crystal & symmetry & functional & result & expt. \\
\hline
Pa₃AcRb₄O₁₂ & #229 & r2SCAN meta-GGA & mean Bader atomic volume of rubidium 24.0 Å3; mean Bader atomic volume of actinium 20.9 Å3; mean Bader atomic volume of protactinium 15.6 Å3; mean Bader atomic volume of oxygen 16.1 Å3 & - \\
Nb₂Ta₇ & #164 & r2SCAN meta-GGA & absorption cross section per unit volume of a small sphere in water from 400 to 700 nm 18 μm²/μm³; absorption cross section per unit volume of a small sphere in water from 700 to 1350 nm 3.7 μm²/μm³ & - \\
CaBaS₂ & #166 & r2SCAN+rVV10 & ∂E_g/∂p -41.1 meV/GPa; calculated change in band gap per unit volumetric strain 2.18 eV; calculated derivative of the smallest direct gap with respect to ln V 2.08 eV; inverse volume compressibility 53.2 GPa & - \\
Li₅Na₃Br₈ & #166 & r2SCAN meta-GGA & minimum Li–Br interatomic distance 2.76 angstrom; minimum Na–Br interatomic distance 2.90 angstrom & - \\
GaIn₄Ca₅ & #123 & r2SCAN meta-GGA & absorption cross section per unit volume of a small sphere in water from 400 to 700 nm 24 μm²/μm³; absorption cross section per unit volume of a small sphere in water from 700 to 1350 nm 5.8 μm²/μm³ & - \\
CoAg₆F₁₂ & #2 & r2SCAN+U & Ag 4d partial density of states at the Fermi level per eV per Ag atom 0.77; Co 3d partial density of states at the Fermi level per eV per Co atom 0.027; F 2p partial density of states at the Fermi level per eV per F atom 0.17 & - \\
Cs2LiLaF6 & Fm-3m & r2SCAN shifted to the HSE06 gap & direct-transition absorption onset at α = 10 × 10⁴ cm⁻¹ 9.86 eV; absorption coefficient at 589 nm from direct transitions 0.00 per μm; limiting efficiency of a 0.5-micrometre-thick solar cell based on the direct absorption spectrum 0.0 % & - \\
AlY₄SbS₉ & #41 & HSE06 hybrid DFT & calculated lowest direct bandgap 3.28 eV; bandgap calculated with spin–orbit coupling (SOC) 3.14 eV; calculated minimum vertical band gap in the presence of SOC 3.22 eV & - \\
Al₂RuHf₆ & #189 & r2SCAN meta-GGA & shear modulus μ 62.7 GPa; tensile modulus 161 GPa; Poisson's ratio (μ) 0.28; crystal density 11.4 g cm⁻³; inverse volume compressibility 125 GPa; universal anisotropic index 0.16 & - \\
CuRbF₃ & #127 & r2SCAN meta-GGA & electron effective mass m_n* (density of states) 5.9 mₑ; effective conduction band density of states (300 K) 3.6e+20 per cm³; CB1–CB2 separation within the CBM spin channel 0.04 eV; effective hole mass 4.7 mₑ; m*_DOS,h 10 mₑ; effective density of states for holes at T = 300 K 8.4e+20 per cm³ & - \\
Ba2AgGa4Al3 & P-4m2 & r2SCAN meta-GGA & electron occupation of the 5p subshell per barium atom 5.9; occupied Ba 5p band centre relative to E_F -13.41 eV; electron occupation of the 4d subshell per silver atom 9.8; occupied Ag 4d band centre relative to E_F -4.95 eV; electron occupation of the 4s subshell per gallium atom 1.2; occupied Ga 4s band centre relative to E_F -6.28 eV & - \\
EuB₅O₇F₃ & #36 & r2SCAN meta-GGA & formation energy from the elements -2.92 eV/atom & - \\
LiSrPuSe3 & P21/m & r2SCAN+rVV10 & minimum Li–Se interatomic distance 2.50 angstrom; minimum Pu–Se interatomic distance 2.89 angstrom; minimum Sr–Se interatomic distance 3.17 angstrom & - \\
Ni₃Co & #123 & r2SCAN meta-GGA & cell volume per atom 10.6 Å3/atom & - \\
CuPtPdNi & #119 & r2SCAN meta-GGA & DOS at the Fermi level 0.68 per eV per atom & - \\
NbCoSr₃O₇ & #8 & HSE06 hybrid DFT & calculated band gap E_g 1.40 eV & - \\
Sn₅Y₈Ge & #82 & r2SCAN meta-GGA & mean Bader atomic volume of yttrium 18.1 Å3; mean Bader atomic volume of tin 42.2 Å3; mean Bader atomic volume of germanium 37.4 Å3 & - \\
Fe8Al4C & Pmm2 & r2SCAN meta-GGA & cell volume per atom 12.0 Å3/atom & - \\
SnCs₂Ge₃O₉ & #176 & r2SCAN meta-GGA & mean Bader atomic volume of cesium 33.2 Å3; mean Bader atomic volume of tin 9.7 Å3; mean Bader atomic volume of germanium 8.0 Å3; mean Bader atomic volume of oxygen 16.0 Å3 & - \\
RhGaO₄ & #14 & r2SCAN meta-GGA & DOS at the Fermi level 0.11 per eV per atom & - \\
IrLaSi & #194 & r2SCAN meta-GGA & La 5d partial density of states at the Fermi level per eV per La atom 0.71; La 4f partial density of states at the Fermi level per eV per La atom 0.095; Ir 5d partial density of states at the Fermi level per eV per Ir atom 0.61; Si 3p partial density of states at the Fermi level per eV per Si atom 0.56 & - \\
KCuRhF6 & Imma & r2SCAN meta-GGA & electron mass parallel to the a-axis 13 mₑ; effective electron mass in the c direction 13 mₑ; conduction-band effective mass along b 25 mₑ & - \\
UCs₂Cl₄F₂ & #2 & r2SCAN+U & μ_0M 0.085 T & - \\
Mo₃WVTa & #11 & r2SCAN meta-GGA & DOS at the Fermi level 0.49 per eV per atom & - \\
MoLa₂O₆ & #15 & r2SCAN + spin-orbit coupling & r2SCAN band gap with spin-orbit coupling 2.73 eV & MoLa2O6 (I-42m): band gap 3.65 eV (powder, absorption edge from reflection spectrum) \\
Ga₂MgSc₃ & #123 & r2SCAN meta-GGA & formation energy from the elements -0.45 eV/atom & - \\
CdLaKO₃ & #11 & r2SCAN meta-GGA & hole effective mass along a direction 6° from [101] 2.8 mₑ; m_h* (∥ b) 4.3 mₑ; hole effective mass along a direction 11° from [101̄] 8.2 mₑ & - \\
Sn₂CuCoHf₂ & #156 & r2SCAN meta-GGA & product of resistivity and electron mean free path along the least favourable axis 270 ×10⁻¹⁶ Ω m² & - \\
Zn₆Ba₃Si₄TeO₂₀ & #12 & r2SCAN meta-GGA & non-SOC r2SCAN band gap 3.47 eV & Zn6Ba3Si4TeO20 (monoclinic): band gap 4.4 eV \\
AmWO4 & C2/c & HSE06 hybrid DFT & calculated lowest direct bandgap 0.92 eV & - \\
H₃OCdCl₃ & #62 & r2SCAN+rVV10 & electric field gradient (EFG) V_zz at cadmium nuclei 3.99 ×10²¹ V/m²; EFG asymmetry (Cd) 0.87; electric field gradient (EFG) V_zz at oxygen nuclei -12.5 ×10²¹ V/m²; EFG asymmetry (O) 0.13; magnitude of the O quadrupole coupling constant 7.75 MHz; O NQR frequency ν_NQR (highest line) 2.32 MHz & - \\
PaSnCl6 & R-3 & r2SCAN+rVV10 & Pa atomic magnetic moment μ(Pa) 0.93 Bohr magnetons & - \\